Simulation summary

Sc2TiC2 (C2/c), in the unit cell of Sc2VC2 / DFT-PBEsol / density of states N(E) averaged over approximately EF ± 0.2 eV 0.589 states/eV per atom
K2Ag2SeTe (P-6m2) / DFT (r2SCAN) / atomic volume 29.6 A^3/atom
Cd3ZnSeTe3 (Cm) / DFT-PBEsol / enthalpy of formation -0.42 eV per atom
La5YSc2O12 (P1) / MACE-MPA-0 (machine-learned potential) / enthalpy of formation -3.64 eV per atom
Ta6Cu3Ag (Amm2) / DFT (r2SCAN) / enthalpy of formation 0.09 eV per atom
vacancy-ordered double perovskite Rb2ZrCl6 (Fm-3m) / LDA (VWN) / theoretical energy gap 3.51 eV
HfMo2VC4 (P4/mmm) / DFT-PBEsol / elastic modulus C33 679.3 GPa / elastic modulus C44 166.4 GPa / Poisson's ratio (Voigt–Reuss–Hill average) 0.241 / polycrystalline longitudinal sound velocity 7.846 km s⁻¹ / isotropic aggregate VS 4.585 km s⁻¹ / Debye temperature from elastic constants 695.7 K
MgGaAsO (Pca21) / MACE-MPA-0 (machine-learned potential) (remark: without LO-TO splitting) / ω_max(Γ) 373 cm-1
HfFeIrGa (F-43m) / hybrid DFT (HSE06) / bulk elastic modulus 216 GPa
LuIn2GaN4 (P3m1) / LAK / electron effective mass 0.15 m₀
InZr4Cu (P4/mmm) / PET-OMat-S (machine-learned potential) / highest Gamma-point phonon wavenumber of the calculated cell 193.1 cm-1
YPSe4 (P-1), at 0.5 GPa / DD-PBE0 / theoretical energy gap 2.09 eV
ZrTiAg (P4/nmm) / DFT (r2SCAN) / basal-plane resistivity due to electron-phonon scattering at 300 K 30.39 μΩ-cm / phonon resistivity ρph parallel to c at T = 300 K 33.55 μΩ-cm / λep 0.383 / 300 K electron mean free path 6.055 nm
VMo2N3 (R32) / DFT (r2SCAN) / enthalpy of formation -0.75 eV per atom
AlSn2GeC3N (Pm) / hybrid DFT (HSE06) / theoretical density 5.942 g/cc / nearest-neighbor distance averaged over all atoms 2.013 Å / a-axis length 5.510 Å / lattice parameter b 3.373 Å / c 5.821 Å / lattice parameter β (conventional cell) 90.21 degrees
Hg2Cd2Se3Te (Pm), -1.5% (100) biaxial strain / DFT (r2SCAN) / lowest Γ-point phonon frequency excluding acoustic modes (imaginary reported as negative) 16.93 cm-1
Sc3Co2Ga (P4/mmm), -3.6% [001] uniaxial strain / r2SCAN+SOC / net magnetization 0.18 Bohr magnetons per atom
CsBrF2 (R-3m), -0.75% (0001) biaxial strain / DFT (r2SCAN) / a-axis length 5.657 Å / c 10.13 Å / theoretical density 4.450 g/cc / nearest-neighbor distance averaged over all atoms 2.251 Å / minimum distance from Br to its nearest neighbors 1.969 Å / distance from Br to its farthest first-shell neighbor 1.969 Å
CsAgO2 (C2/c) / DFT (r2SCAN) (remark: without LO-TO splitting) / ω_max(Γ) 592 cm-1
La2Rh2Ag (P2/m) / HSE12s / density of states N(E) averaged over approximately EF ± 0.2 eV 0.461 states/eV per atom
NbN (I41md), +2.4% (001) biaxial strain / DFT-PBEsol / theoretical energy gap 0.42 eV [experiment: unstrained NbN (δ, cubic, Fm-3m): band gap 0 eV (a metal, no gap)]
ordered CdSe0.5Te0.5 (P-4m2) / PBE0 / theoretical lowest direct bandgap 1.752 eV
AuGeAs (P3m1) / PET-OMAD-S (machine-learned potential) / atomic volume 18.8 A^3/atom
Sn3PtS4Se2Te2 (P1) / r2SCAN+D3(BJ) (remark: doubtful) / hole eff. mass (directional harmonic avg.) 0.759 m₀
CuBO2 (I-42d) / DFT (r2SCAN) / atomic volume 8.0 A^3/atom
Ca2SnO4 (I4/mmm) / LAK / atomic volume 13.9 A^3/atom [experiment: Ca2SnO4 (Pbam): volume 13.02 Å³/atom (diffraction)]
NbIrGe (P-6m2) / optB88-vdW / atomic volume 15.9 A^3/atom [experiment: NbIrGe (Pnma): volume 15.52 Å³/atom (diffraction)]
HfMoN (P4/nmm) / LAK / atomic volume 13.5 A^3/atom
ordered GaP0.4As0.6 (Imm2) / AM05 / hole eff. mass (directional harmonic avg.) 0.147 m₀
MnP-type ZrTe / PBEsol+SOC / theoretical energy gap 0.00 eV
Mg6TaNbN6 (Amm2) / DFT-PBEsol / theoretical density 4.608 g/cc / nearest-neighbor distance averaged over all atoms 2.026 Å / a-axis length 4.443 Å / lattice parameter b 7.844 Å / c 10.42 Å / average distance from Ta to its 3 nearest neighbors 1.932 Å
IrCu2Al (F-43m) / vdW-DF3-opt1 / atomic volume 12.7 A^3/atom